First-principles data

WMoSi4 [P2] was studied in SevenNet-0 (machine-learned potential), where its K_0 equals 205 GPa.
Within r2SCAN, cubic BaTiO3 [Pm-3m] (4 GPa) is found to have a K_0 of 198 GPa. Experimentally, BaTiO3 (cubic perovskite, Pm-3m) at ambient pressure has a bulk modulus of 200 GPa.
Within PET-OMAD-S (machine-learned potential), SiGe [Imm2] is found to have a K_0 of 76 GPa.
Ta4WN5 [P-6m2] was studied in PET-OMat-S (machine-learned potential), where its K_0 equals 343 GPa.
Within PBE, C2Si [P3m1] is found to have a K_0 of 239 GPa.
Within PET-MAD-S 1.6 (machine-learned potential), face-centered cubic Ru is found to have a K_0 of 255 GPa. Experiment gives Ru (hcp, P63/mmc) a bulk modulus of 319.1 GPa (powder, 300 K, XRD compression curve to 151 GPa).
AgSn2 [Fm-3m] was studied in PBE, where its K_0 equals 55 GPa.
Within revPBE, CsCl-type RuSi is found to have a K_0 of 235 GPa.
Within rSCAN, bcc W is found to have a K_0 of 321 GPa. Measurements on W (Im-3m) find a bulk modulus of 310 GPa (soft).
Within PET-OMat-S (machine-learned potential), Mn2CoPdSb2 [R3m] is found to have a K_0 of 106 GPa.
Within r2SCAN, Nb2S5 [Pmmn] is found to have a K_0 of 17 GPa.
Within MS2, cubic perovskite CsPbCl3 is found to have a K_0 of 25 GPa. Measurements on CsPbCl3 (Pm-3m) find a bulk modulus of 20.5 GPa (cubic perovskite, single crystal, 323 K, adiabatic, Hill average from single-crystal elastic constants, ultrasonic pulse).
Within LDA, ScN [Fm-3m] is found to have a K_0 of 229 GPa. Experiment gives it a bulk modulus of 221 GPa (powder, synchrotron XRD in a diamond anvil cell to 53.9 GPa).
Within MACE-MPA-0 (machine-learned potential), Ba2TiNbO6 [P4/mmm] is found to have a K_0 of 158 GPa.
B2 LiPd was studied in WC, where its K_0 equals 83 GPa.
Within r2SCAN, Au [Fm-3m] is found to have a K_0 of 156 GPa. Experiment gives it a bulk modulus of 173.2 GPa (298 K, isothermal).